We ran r²SCAN+U on KCrWF7 (space group Cm) and found that its E_f is -2.77 eV per atom. We ran HSE06 on Hf2O3Cl2 (space group C2/m) and found that its E_f is -2.97 eV per atom. When Zr4Os3Cl2 (space group P-4m2) is calculated with PBE, the E_f is -0.87 eV per atom. We ran r2SCAN on TiMn3Pt4 (space group Pm-3m) and found that its E_f is -0.68 eV per atom. When SrPtSi2As (space group I4mm) is calculated with r2SCAN, the E_f is -0.72 eV per atom. When La3Ni4P4O2 (space group I4/mmm) is calculated with r2SCAN, the E_f is -1.71 eV per atom. When CsCr2F5 (space group C2/m) is calculated with r²SCAN+U, the E_f is -2.80 eV per atom. We ran r2SCAN on Tl4Hg3O4 (space group P2/m) and found that its E_f is -0.56 eV per atom. When BaHgO2 (space group P-31m) is calculated with r²SCANh, the E_f is -1.70 eV per atom. When LiYGa (space group Immm) is calculated with PBE, the E_f is -0.35 eV per atom. When Pt4SbSe3 (space group P-42m) is calculated with r2SCAN, the E_f is -0.23 eV per atom. We ran r2SCAN on ZrRhB (space group P63/mmc) and found that its E_f is -0.58 eV per atom. When EuPdH2 (space group P4/mmm) is calculated with r2SCAN, the E_f is -0.61 eV per atom. When Tl2SnTe2 (space group Cm) (NSP calculation) is calculated with r²SCAN+rVV10, the E_f is -0.29 eV per atom. We ran r2SCAN on LaRh3Pb2 (space group P6/mmm) and found that its E_f is -0.37 eV per atom. When LiClO4 (space group F-43m) is calculated with PBE, the E_f is -0.33 eV per atom. As measured, LiClO4 (Pnma) has a formation enthalpy of -381 kJ/mol (298.15 K, evaluated thermochemical table).